DFT results

r2SCAN+rVV10 predicts that C6H16I2N2Pd [C2/c] (at 1 GPa) has a calculated smallest valence-to-conduction band gap at the same k-point of 1.881 eV. rev-vdW-DF2 predicts that Sn2Ta2S5Se3 [P3m1] (at 3 GPa) has a calculated bandgap energy of 0.00 eV. WC gives In2SSe2 [Immm] (on the lattice of Sc2SSe2) a density of states within about 0.2 eV of the Fermi energy of 0.367 states/eV per atom. HSE06 gives K2InBiI6 [R3] a calculated smallest valence-to-conduction band gap at the same k-point of 1.882 eV. r2SCAN gives TiCoSi [Pnma] (-0.8% biaxial strain in the (001) plane) a longest Co–neighbour distance in the first coordination sphere of 2.334 Å and an ε_⊥ (normal to the (001) plane) of 0.661 %. TM predicts that CrB3 [R-3m] has a density of states within about 0.2 eV of the Fermi energy of 0.163 states/eV per atom. DD-PBE0 predicts that Hf5SnN8 [F-43m] has a calculated bandgap energy of 1.88 eV. PBEsol predicts that Cu2SiSe3 [Cc] (+2.25% biaxial strain in the (010) plane) has an energy difference ΔE with respect to the unstrained lattice of 7.936 meV atom⁻¹ and a direction-averaged in-plane stress σ_ip (positive for tension) of 2.768 GPa. rMGGAC gives Mn3Ga [P63/mmc] (at 6 GPa) (remark: not the ground state; doubtful: the cells may be in different spin or electronic states, so their differences needn't come from the stated change) a density of states within about 0.2 eV of the Fermi energy of 0.965 states/eV per atom, a spin polarisation in the vicinity of the Fermi level of -14.12 % and a maximum local spin moment of 2.409 Bohr magnetons. As measured, Mn3Ga (I4/mmm) at ambient pressure has an ordered moment of 2 μB (powder, for Mn, neutron diffraction). SevenNet-0 (machine-learned potential) gives NiCu3Al [I4mm] (at 2.5 GPa) a V/N of 12.0 Å³/atom. PBEsol gives Ge2N2O [Imm2] (+2% biaxial strain in the (100) plane, other dimensions held) a calculated bandgap energy of 2.46 eV. SevenNet-0 (machine-learned potential) predicts that Cu2Cr2O7 [C2/m] (remark: doubtful: it relaxed to a cell whose proportions differ from the given one's by over 8%) has a Voigt–Reuss–Hill shear modulus of 14.69 GPa, an aggregate Young's modulus Y (VRH) of 37.85 GPa, a Poisson's ratio from the Hill-averaged bulk and shear moduli of 0.289, a v_L (polycrystal) of 3.650 km/s, a polycrystalline shear wave velocity of 1.989 km/s and a Debye temperature (elastic) of 274.4 K. PBEsol predicts that NaCl-type terbium monotelluride (-1% biaxial strain in the (110) plane) (remark: doubtful: the cells may be in different spin or electronic states, so their differences needn't come from the stated change) has a net magnetization of 2.80 μ_B/atom. r2SCAN gives SbGa3P4 [P3m1] a V/N of 22.7 Å³/atom. PET-OMat-S (machine-learned potential) predicts that Ti3Mo2Cu [P4/mmm] has a single-crystal elastic constant C11 of 200.3 GPa, a single-crystal elastic constant C12 of 132.3 GPa, a single-crystal elastic constant C13 of 103.8 GPa, a single-crystal elastic constant C33 of 209.8 GPa and a single-crystal elastic constant C44 of -0.13 GPa. r2SCAN predicts that YLiO2 [P63/mmc] has a direction-averaged hole mass m_h (harmonic mean) of 1.393 mₑ.